First-principles data

[DFT-HSE06] 4H-SiC, O at the C position, 4H polytype, charge +1, spin 1/2, on the hexagonal site of C, about Cs symmetry, nucleus: Si with 3 C at 1.85 Å, with the most spin (remark: the isotropic part lacks core polarization): ²⁹Si HFC A_xx (principal value of smallest magnitude) = -266 MHz, intermediate-magnitude principal value of the ²⁹Si hyperfine tensor = -267 MHz, largest-magnitude principal value of the ²⁹Si hyperfine tensor = -453 MHz
[DD-PBE0] one excess H2O in molecular or dissociated (2 OH) form in a-InGaZnO (In/Ga/Zn = 1/3/2), at a site beside a void where it rests at charge 0 as two hydroxyls, with O bonded to Ga at 1.94 Å, In at 2.32 Å, and O bonded to Ga at 1.89 Å, In at 2.17 Å (remark: a learned potential made the glass; not checked against measurements, and a related check on crystals missed; one site in one model): energy of two hydroxyls relative to the intact molecule = -0.21 eV
[PBEsol at r²SCAN's lattice] wurtzite ZnO in No. 186, F at the O position, trigonal C_3v center, charge q = +1: mean separation of the defect's fluorine atom from 4 neighbouring zinc atoms = 2.172 Å
[DFT-HSE06] hexagonal La2O3 in P-3m1, vacancy of La, charge -2, spin 1/2, about Cs symmetry, nucleus: La with 7 O at 2.31 to 2.79 Å, 2.73 Å from the atom with the most spin, mean of 2 alike (remark: this charge is never the stable one; the state is in doubt): Voronoi spin population of the atom = 0.000 electrons, integrated p spin density inside the atomic PAW sphere = 0.002 electrons, d-orbital spin population in the atom's PAW sphere = -0.002 electrons
[RPBE//r²SCAN+rVV10] bare copper(111), reaction AlCl3 → AlCl2* + Cl*, in-plane cell area 0.88 nm² (remark: r2SCAN+rVV10 missed its lab check on barriers): activation barrier from the adsorbed state = 0.21 eV, transition-state energy relative to the separated reactants = 0.03 eV
[DFT-HSE06] beta-Si3N4, Se at the N position, nitrogen site having 3 silicon neighbours, mean distance 1.74 Å, excess of spin-up over spin-down worth 1 μB at charge -2 and 0 μB at charge -3 (remark: it has rearranged away from the named sites; one charge is never the lowest (negative U)): (2-/3-) triple acceptor level above the valence band = 4.42 eV, (2-/3-) triple acceptor level below the conduction band = 1.34 eV
[r²SCAN+rVV10//rev-vdW-DF2] the reaction iPr-dad* → CH3CH(CH3)NCHCHNC(CH3)CH3* + H* on Al/Ni-terminated NiAl(110), iPr-dad: 1,4-diisopropyl-1,4-diazabutadiene (remark: the same calculation in rev-vdW-DF2 missed its lab check): activation energy from the adsorbed reactant = 0.65 eV, saddle-point energy with respect to the gaseous reactant = -1.79 eV
[r²SCAN+rVV10] HBr adsorbate on Si(110) with a complete Si–H termination layer, intact molecule, surface coverage 0.80 nm^-2: smallest interatomic distance between non-bonded adsorbate H and surface H atoms = 1.86 Å, largest Br-H bond length change, adsorbed minus free molecule = 0.010 Å
[r²SCAN+rVV10] hydroxylated m-HfO2(001) (7.6 bridging OH nm⁻²), etch step *Hf + *OH + HI(g) → *Hf-I + H2O(g) (HI turning OH into H2O), 1.06 nm² slab cell: d_Hf-I (new bond, product) = 2.97 Å
[PBE0-D3(BJ)] gaseous SeMeBr: dipole moment = 2.07 D, highest occupied molecular orbital (HOMO) energy = -6.48 eV, calculated ε_LUMO − ε_HOMO = 4.25 eV, ZPVE = 99.9 kJ mol⁻¹, standard molar entropy S°_m(298 K) = 314 J/(mol K), strongest IR band position (harmonic) = 1466 cm^-1
[CCSD(T) with measured sublimation enthalpies and rev-vdW-DF2's formation energy of the solid] reaction Ir(acac)(CO)2(g) + SiH2Cl2(g) → IrSi(s) + CH3C(O)CHCCH2(g) + 1/2 CO2(g) + 3/2 CO(g) + 2 HCl(g) + 1/2 H2O(g), acac: acetylacetonate: reaction enthalpy at 298 K = 2.24 eV
[DFT-r2SCAN] In-Zn-O in the amorphous phase (In:Zn at. ratio 1:3), In atom (bonded to 4 O and 1 H; to 5 O without the defect; 1.90 Å from the defect) at an O vacancy holding one H (charge +1; as H on metal; the missing O was bonded to 1 In and 3 Zn; nearest metals In at 1.9 Å, Zn at 2.0 Å, Zn at 2.0 Å, Zn at 2.3 Å and Zn at 3.4 Å) (remark: not checked against measurements; a learned potential made the glass; includes a lasting rearrangement of the glass; without the cell's charged background, about 0.2 eV higher per unit of positive charge; with the core hole its sign may differ): initial-state ΔBE(In 1s) vs. the In mean in the defect-free film = 0.47 eV, initial-state contribution to the In 1s binding energy shift, referenced to the same atom with no defect present = 0.50 eV
[PBE0-D3(BJ)//ωB97X-D3(BJ)] gas-phase dissociation B(OMe) → B + OCH3 (remark: not checked against measurements): bond dissociation energy at 0 K = 6.10 eV
[RPBE] Al vacancy on Al/Ta-terminated D022 Al3Ta(112), ideal bulk-truncated surface (remark: not checked against measurements; its lowest form is Ta vacancy plus Ta on Al's site): effective formation energy (stoichiometric bulk reference, 300 °C) = 1.06 eV
[LAK on r²SCAN geometries] amorphous mixed oxide of indium, gallium and zinc in the atomic proportions 1:3:6, O atom (bonded to 1 In and 2 Ga; 2.17 Å from the defect) at interstitial H (charge +1; as a hydroxyl; nearest metals Ga at 2.4 Å, Zn at 2.4 Å, Ga at 2.6 Å, In at 2.9 Å and Ga at 3.1 Å) (remark: such values missed their lab check; a learned potential made the glass): C_Q(¹⁷O) = 3.84 MHz
[DFT-r2SCAN] zinc-blende SiGe, S hopping between interstitial positions, an ordered alloy, path: the lowest for long-range travel, charge 0 (remark: not checked against measurements): migration barrier = 1.54 eV
[HSE06-D3(BJ)//r²SCAN+rVV10] wurtzite CoO(0001) with 5.7 bridging OH per nm² (a model of cobalt's native oxide), inhibitor layer of butylphosphonic acid (bound by BuPO3H2 → PC4H10O3* + H*), 1.40 nm² cell (remark: r2SCAN+rVV10 missed its lab check on layers' densities and losses; some protons have moved): saturation uptake per unit area, until sites run out or further molecules gain over 1.3 eV less than the first = 2.8 molecules per nm²
[DFT-r2SCAN] Co substituting for Si at the coincidence interface of B20 CoSi(001) with Ru(0001), substituting for Si 1.6 Å from the interface plane, one antisite atom per 0.96 nm², matched at 5:15 surface cells, rotated by 11.6°, Ru strained by 2.5% and -1.4% (remark: not checked against measurements; an idealized interface, with no sites tried inside the Ru; the host has moments that may be an artifact; the interface was relaxed in a higher electronic state): segregation energy relative to a substitutional site in bulk CoSi (negative = favorable segregation) = -0.57 eV
[transition-state theory on r²SCAN+rVV10] bare cobalt(0001), reaction Ru(EtCp)(NC4H4) → Ru(EtCp)* + NC4H4* (Ru(EtCp)(NC4H4) = (ethylcyclopentadienyl)(pyrrolyl)ruthenium), 0.84 nm² slab cell, gas phase at 10 Pa (remark: this method missed its lab check on sticking probabilities; crowded by its periodic images; from a constrained structure, not a true saddle; the adsorbed molecule has a nearly broken bond; the product can fall back, so it assumes a further step that takes 1 s; with estimated vibrations): base-10 logarithm of the per-site net rate in s⁻¹ at 150 °C, assuming no competing reactions = -5.7, base-10 logarithm of the per-site net rate in s⁻¹ at 250 °C, assuming no competing reactions = -4.5, base-10 logarithm of the per-site net rate in s⁻¹ at 350 °C, assuming no competing reactions = -3.6, base-10 logarithm of the per-site net rate in s⁻¹ at 450 °C, assuming no competing reactions = -3.0
[B2GP-PLYP-D3(BJ)//ωB97X-D3(BJ)] dissociative ionization of gaseous BCl2(OSiH3) into BCl(OSiH3) + Cl⁺ + 2 e⁻ by electron impact (remark: not checked against measurements): thermodynamic energy threshold E_thr at 0 K = 17.94 eV
[rev-vdW-DF2] Ti7Br16 in No. 58 (remark: has imaginary modes; open d shells are described poorly without a U): V/N = 25 Å³/atom [experiment: volume = 25.48 Å³/atom (diffraction)]
[DFT-HSE06] an N vacancy near the interface of pseudomorphic Al0.25Ga0.75N on GaN(0001), 0.9 Å into the GaN from interface 2, the N face, (000-1), of GaN against Al0.25Ga0.75N, at a site bonded to 1 Al + 3 Ga (remark: one site in one model; a metastable level; this method missed its lab check): Fermi level position above the GaN VBM where the stable charge state changes between +3 and +2 = 0.63 eV, trap depth below the GaN conduction band edge, +3/+2 transition = 2.58 eV, Fermi level position above the Al0.25Ga0.75N VBM where the stable charge state changes between +3 and +2 = 0.83 eV, trap depth below the Al0.25Ga0.75N conduction band edge, +3/+2 transition = 2.88 eV, Fermi level position above the GaN VBM where the stable charge state changes between +2 and +1 = 0.44 eV, trap depth below the GaN conduction band edge, +2/+1 transition = 2.78 eV
[PBE0-D3(BJ)] gas-phase reaction SiMe3(OEt) → SiHMe3 + MeCHO (remark: not checked against measurements): reaction enthalpy change, ΔH_rxn (298 K) = 168.8 kJ mol⁻¹, reaction entropy change at 298 K, 1 bar = 162 J/(mol K)
[r²SCAN+rVV10] lone C ad-atom on W(110) (remark: not checked against measurements): atomic adsorption energy with respect to the isolated atom (negative means binding) = -8.122 eV
[r²SCAN+rVV10//rev-vdW-DF2] the reaction CH2NH* → CHNH* + H* on Ru(0001) (remark: the same calculation in rev-vdW-DF2 missed its lab check): activation energy from the adsorbed reactant = 0.05 eV, saddle-point energy with respect to the gaseous reactant = -2.08 eV
[HSE06 ΔSCF] Al2O3 on In0.5Ga0.5As(001) (As-term.), As atom (bonded to 2 Ga at 2.48 to 2.50 Å and 2 In at 2.62 to 2.63 Å; 9.7 Å into the In0.5Ga0.5As from the interface) in a stack (remark: atoms' shifts narrowly missed their lab check; one small model of the interface; the alloy is an ordered stand-in): E_B − ⟨E_B⟩ for As 3d (average taken inside the In0.5Ga0.5As) = 0.00 eV
[LAK on r²SCAN geometries] InGaZnO4 with an amorphous structure, O atom (neighbours Ga at 1.87 Å (which has 3 O), In at 2.10 Å (5 O), Zn at 2.10 Å (5 O), Ga at 2.11 Å (5 O); 3.08 Å from the defect) at an O vacancy (charge +1; the missing O was bonded to 2 Ga and 1 Zn; nearest metals Ga at 1.7 Å, Zn at 1.9 Å, In at 2.8 Å, Ga at 2.8 Å and In at 3.4 Å) (remark: a learned potential made the glass; this form is never the stable one in HSE06): s-orbital spin population in the atom's PAW sphere = 0.004 electrons, p component of the local spin magnetization in the PAW sphere = 0.058 electrons
[r²SCAN+rVV10] bare anatase TiO2(101), ligand transfer O* + Hacac → O-H* + acac*, which hands acac to a top Ti atom (originally bonded to 5 O), 1.55 nm² cell (remark: not checked against measurements): ΔE_ads before reaction (negative if bound) = -1.33 eV, energy of reaction, separated reactants to product = -1.53 eV
[a collision-limit estimate on ωB97M(2)//PBE0-D3(BJ)] gas-phase reaction NiCl2(PMe3)2 → NiCl(PMe3)2 + Cl (remark: not checked against measurements; a ground state's spin is unsure): upper bound on log10(k∞/s⁻¹) at 200 °C = -20.5, upper bound on log10(k∞/s⁻¹) at 300 °C = -13.8, upper bound on log10(k∞/s⁻¹) at 400 °C = -9.1
[optB86b-vdW on r²SCAN geometries] ScAl3 in No. 221, Rh at the Sc position, element-rich limits at μ_i = μ_i(pure element) or where a vacancy formation energy reaches zero, other compounds neglected (remark: not checked against measurements): Rh impurity formation energy in the Al-rich limit, referenced to bulk Rh = -0.95 eV, Rh impurity formation energy in the Sc-rich limit, referenced to bulk Rh = 0.97 eV
[rev-vdW-DF2] reaction acac* → CH3C(O)CHC(CH2)O* + H* on Si-terminated NiSi2(111), acac: acetylacetonate (remark: this method missed its lab check): activation energy from the adsorbed reactant = 0.56 eV
[HSE06 ΔSCF on r²SCAN+rVV10 geometries] bare α-Al2O3(0001), Br atom (bonded to Al of the surface) of reacted SiBr4 (split into Br3Si (on Al and O) and Br (on Al)), coverage 0.73 per nm² (remark: its lab check passed, but had no case like this; other products may be lower): Br 3d5/2 XPS binding energy referred to the vacuum level of the surface before adsorption and calibrated to a single measured peak = 73.09 eV